{"formula": "BaGa2Ge2O8", "sg": "P21/c, #14", "xc": "Boltzmann equation in r²SCAN", "fraction of the phonon thermal conductivity carried by interband tunneling at 300 K (r2SCAN BTE) [%]": 14.69, "r2SCAN BTE mode-averaged phonon linewidth normalized by frequency at 300 K [%]": 1.99}
{"formula": "CuAu-ordered silver indium disulfide", "xc": "Boltzmann equation in r²SCAN", "fraction of the phonon thermal conductivity carried by interband tunneling at 300 K (r2SCAN BTE) [%]": 5.47, "κL anisotropy (max/min) at 300 K from the r²SCAN phonon BTE": 1.96, "κ_lat along the lowest-conductivity axis (T = 300 K, BTE, r²SCAN) [W/(m K)]": 0.89, "r2SCAN BTE mode-averaged phonon linewidth normalized by frequency at 300 K [%]": 3.86, "average κL at 300 K (BTE, r2SCAN) [W/(m K)]": 1.46}
{"formula": "SrCuAs", "sg": "P63/mmc, #194", "xc": "Boltzmann equation in r²SCAN", "fraction of the phonon thermal conductivity carried by interband tunneling at 300 K (r2SCAN BTE) [%]": 1.79, "κL anisotropy (max/min) at 300 K from the r²SCAN phonon BTE": 1.44, "κ_lat along the lowest-conductivity axis (T = 300 K, BTE, r²SCAN) [W/(m K)]": 4.20, "r2SCAN BTE mode-averaged phonon linewidth normalized by frequency at 300 K [%]": 1.40, "average κL at 300 K (BTE, r2SCAN) [W/(m K)]": 5.44}
{"formula": "Ba2ZnAs2", "sg": "Ibam, #72", "xc": "Boltzmann equation in r²SCAN+rVV10", "fraction of the phonon thermal conductivity carried by interband tunneling at 300 K (r2SCAN BTE) [%]": 7.32, "κL anisotropy (max/min) at 300 K from the r²SCAN phonon BTE": 1.56, "κ_lat along the lowest-conductivity axis (T = 300 K, BTE, r²SCAN) [W/(m K)]": 1.30, "r2SCAN BTE mode-averaged phonon linewidth normalized by frequency at 300 K [%]": 2.39, "average κL at 300 K (BTE, r2SCAN) [W/(m K)]": 1.63}
{"formula": "Cu2CdGeSe3S", "sg": "Cm, #8", "xc": "Boltzmann equation in r²SCAN", "fraction of the phonon thermal conductivity carried by interband tunneling at 300 K (r2SCAN BTE) [%]": 2.61, "κL anisotropy (max/min) at 300 K from the r²SCAN phonon BTE": 1.23, "κ_lat along the lowest-conductivity axis (T = 300 K, BTE, r²SCAN) [W/(m K)]": 3.60, "mean phonon Γ/ω (r2SCAN, 300 K) [%]": 3.6, "average κL at 300 K (BTE, r2SCAN) [W/(m K)]": 3.98}
{"formula": "ordered ZnGeAs0.5P1.5", "sg": "C2, #5", "xc": "Boltzmann equation in r²SCAN", "fraction of the phonon thermal conductivity carried by interband tunneling at 300 K (r2SCAN BTE) [%]": 0.31, "κL anisotropy (max/min) at 300 K from the r²SCAN phonon BTE": 1.21, "κ_lat along the lowest-conductivity axis (T = 300 K, BTE, r²SCAN) [W/(m K)]": 25.53, "r2SCAN BTE mode-averaged phonon linewidth normalized by frequency at 300 K [%]": 0.71, "average κL at 300 K (BTE, r2SCAN) [W/(m K)]": 28.01}
{"formula": "Cu2MgSnS4", "sg": "I-42m", "xc": "Boltzmann equation in r²SCAN", "fraction of the phonon thermal conductivity carried by interband tunneling at 300 K (r2SCAN BTE) [%]": 2.49, "κL anisotropy (max/min) at 300 K from the r²SCAN phonon BTE": 1.11, "κ_lat along the lowest-conductivity axis (T = 300 K, BTE, r²SCAN) [W/(m K)]": 5.36, "r2SCAN BTE mode-averaged phonon linewidth normalized by frequency at 300 K [%]": 3.36, "average κL at 300 K (BTE, r2SCAN) [W/(m K)]": 5.75, "average lattice thermal conductivity at 300 K for a grain size of 20 nm (r2SCAN) [W/(m K)]": 1.34}
{"formula": "Cu2ZnGeSe2S2", "sg": "Pmn21, #31", "xc": "Boltzmann equation in r²SCAN", "fraction of the phonon thermal conductivity carried by interband tunneling at 300 K (r2SCAN BTE) [%]": 2.00, "κL anisotropy (max/min) at 300 K from the r²SCAN phonon BTE": 1.40, "κ_lat along the lowest-conductivity axis (T = 300 K, BTE, r²SCAN) [W/(m K)]": 4.71, "r2SCAN BTE mode-averaged phonon linewidth normalized by frequency at 300 K [%]": 2.20, "average κL (r2SCAN, 300 K) [W/(m K)]": 5.9}
{"formula": "CuCd2GaS4", "sg": "I-42m, #121", "xc": "Boltzmann equation in r²SCAN", "fraction of the phonon thermal conductivity carried by interband tunneling at 300 K (r2SCAN BTE) [%]": 2.09, "κL anisotropy (max/min) at 300 K from the r²SCAN phonon BTE": 1.17, "κ_lat along the lowest-conductivity axis (T = 300 K, BTE, r²SCAN) [W/(m K)]": 4.78, "r2SCAN BTE mode-averaged phonon linewidth normalized by frequency at 300 K [%]": 2.51, "average κL at 300 K (BTE, r2SCAN) [W/(m K)]": 5.32, "average lattice thermal conductivity at 300 K for a grain size of 20 nm (r2SCAN) [W/(m K)]": 1.33}
{"formula": "NaBiTe2", "sg": "R-3m", "xc": "Boltzmann equation in r²SCAN+rVV10", "fraction of the phonon thermal conductivity carried by interband tunneling at 300 K (r2SCAN BTE) [%]": 8.00, "κL anisotropy (max/min) at 300 K from the r²SCAN phonon BTE": 1.70, "κ_lat along the lowest-conductivity axis (T = 300 K, BTE, r²SCAN) [W/(m K)]": 0.95, "r2SCAN BTE mode-averaged phonon linewidth normalized by frequency at 300 K [%]": 4.00, "average κL at 300 K (BTE, r2SCAN) [W/(m K)]": 1.39, "observed": "NaBiTe2 (alloy, Fm-3m): thermal conductivity 0.64 W/(m K) (300 K)"}
{"formula": "Zr3RhO", "sg": "Cmcm, #63", "xc": "Boltzmann equation in r²SCAN", "fraction of the phonon thermal conductivity carried by interband tunneling at 300 K (r2SCAN BTE) [%]": 4.51, "r2SCAN BTE mode-averaged phonon linewidth normalized by frequency at 300 K [%]": 2.07}
{"formula": "Cu3NbTe3S", "sg": "R3m, #160", "xc": "Boltzmann equation in r²SCAN", "fraction of the phonon thermal conductivity carried by interband tunneling at 300 K (r2SCAN BTE) [%]": 0.79, "κL anisotropy (max/min) at 300 K from the r²SCAN phonon BTE": 1.00, "κ_lat along the lowest-conductivity axis (T = 300 K, BTE, r²SCAN) [W/(m K)]": 5.48, "mean phonon Γ/ω (r2SCAN, 300 K) [%]": 1.5, "average κL (r2SCAN, 300 K) [W/(m K)]": 5.5}
{"formula": "SrCaGe", "sg": "Pnma, #62", "xc": "Boltzmann equation in r²SCAN", "fraction of the phonon thermal conductivity carried by interband tunneling at 300 K (r2SCAN BTE) [%]": 7.63, "κL anisotropy (max/min) at 300 K from the r²SCAN phonon BTE": 1.11, "κ_lat along the lowest-conductivity axis (T = 300 K, BTE, r²SCAN) [W/(m K)]": 1.71, "r2SCAN BTE mode-averaged phonon linewidth normalized by frequency at 300 K [%]": 1.54, "average κL at 300 K (BTE, r2SCAN) [W/(m K)]": 1.83, "average lattice thermal conductivity at 300 K for a grain size of 20 nm (r2SCAN) [W/(m K)]": 1.02}
{"formula": "Cd3BeTe4", "sg": "P-43m, #215", "xc": "Boltzmann equation in r²SCAN", "fraction of the phonon thermal conductivity carried by interband tunneling at 300 K (r2SCAN BTE) [%]": 1.98, "κL anisotropy (max/min) at 300 K from the r²SCAN phonon BTE": 1.00, "κ_lat along the lowest-conductivity axis (T = 300 K, BTE, r²SCAN) [W/(m K)]": 4.71, "r2SCAN BTE mode-averaged phonon linewidth normalized by frequency at 300 K [%]": 1.18, "average κL (r2SCAN, 300 K) [W/(m K)]": 4.7}
{"formula": "monoclinic nickel tungsten oxide", "xc": "Boltzmann equation in r²SCAN", "fraction of the phonon thermal conductivity carried by interband tunneling at 300 K (r2SCAN BTE) [%]": 3.32, "r2SCAN BTE mode-averaged phonon linewidth normalized by frequency at 300 K [%]": 1.65}
{"formula": "Ag2CdGeS4", "sg": "Pna21, #33", "xc": "Boltzmann equation in r²SCAN", "fraction of the phonon thermal conductivity carried by interband tunneling at 300 K (r2SCAN BTE) [%]": 31.67, "κL anisotropy (max/min) at 300 K from the r²SCAN phonon BTE": 1.18, "κ_lat along the lowest-conductivity axis (T = 300 K, BTE, r²SCAN) [W/(m K)]": 0.45, "r2SCAN BTE mode-averaged phonon linewidth normalized by frequency at 300 K [%]": 5.51, "average κL at 300 K (BTE, r2SCAN) [W/(m K)]": 0.49}